r²SCAN run on CoNi3Be4 (space group I4/mmm) finished: volume = 8.6 Å³/atom
r²SCAN run on Ca2Ga(CN2)2N (space group P21) finished: volume = 13.2 Å³/atom
r²SCAN run on W2MoN5 (space group C2221) finished: volume = 11.6 Å³/atom
r²SCAN run on oxovanadium(V) phosphate (VPO5) (space group C2/m) finished: volume = 14.3 Å³/atom [experiment: VPO5 (Pnma): volume 11.87 Å³/atom (diffraction)]
r2SCAN+U run on MnFeF5 (space group Immm) finished: volume = 13.6 Å³/atom
r2SCAN+U run on CsFeO2 (space group P42/ncm) finished: volume = 20.1 Å³/atom
r2SCAN+rVV10 run on Pb2ZrO5 (space group P-1) finished: volume = 14.3 Å³/atom
r²SCAN run on Na4WSe4S (space group P-1) finished: volume = 28.7 Å³/atom
r²SCAN run on Ag2OF (space group C2/m) finished: volume = 14.0 Å³/atom
r2SCAN+rVV10 run on Ti2Au5As2 (space group P-1) finished: volume = 17.5 Å³/atom
r²SCAN run on TaRu16Si15 (space group Fm-3m) finished: volume = 12.6 Å³/atom
r2SCAN+rVV10 run on Cu2CTe3 (space group Imm2) finished: volume = 21.9 Å³/atom
r2SCAN+rVV10 run on LaGeP2 (space group P1) finished: volume = 22.3 Å³/atom
r²SCAN run on Li4CaTeI4 (space group C2/m) finished: volume = 33.7 Å³/atom
r2SCAN+U run on TiNb2O4 (space group P-1) finished: volume = 12.0 Å³/atom
r²SCAN run on Mn3Co2Ge5 (space group Pmmm) finished: volume = 14.3 Å³/atom
r2SCAN+rVV10 run on W3RhP2 (space group I-4m2) finished: volume = 14.6 Å³/atom
r²SCAN run on BaWF8 (space group P-62m) finished: volume = 15.7 Å³/atom
r²SCAN run on KSnSb (space group P63mc) finished: volume = 36.8 Å³/atom [experiment: volume 35.89 Å³/atom (diffraction)]
r2SCAN+rVV10 run on AgGa4P3Se2 (space group C2/c) finished: volume = 21.4 Å³/atom
r²SCAN run on YW4B (space group Pmmn) finished: volume = 16.4 Å³/atom
r2SCAN+U run on RbLiFe2O4 (space group P21/c) finished: volume = 15.6 Å³/atom
r²SCAN run on Sr2AuGaS4 (space group C2/c), non-spin-polarized finished: volume = 25.1 Å³/atom
r²SCAN run on diruthenium trioxide (Ru2O3) (space group C2/c) finished: volume = 10.4 Å³/atom
r2SCAN+rVV10 run on BiScO2 (space group Pmmn) finished: volume = 18.5 Å³/atom
r²SCAN run on Cs2IF (space group P4/nmm) finished: volume = 42.4 Å³/atom
r2SCAN+rVV10 run on PtWCl6 (space group P-1) finished: volume = 24.2 Å³/atom
r²SCAN run on FeNi5Ge3 (space group Pnma) finished: volume = 11.7 Å³/atom
r2SCAN+rVV10 run on InVTe3 (space group Pc) finished: volume = 30.4 Å³/atom
r2SCAN+rVV10 run on Cu2Se3 (space group Pbam), non-spin-polarized finished: volume = 20.5 Å³/atom
r²SCAN run on HgIn2GeAs4 (space group Pmn21) finished: volume = 26.9 Å³/atom
r²SCAN run on Pb2ScOsO6 (space group C2/m) finished: volume = 13.0 Å³/atom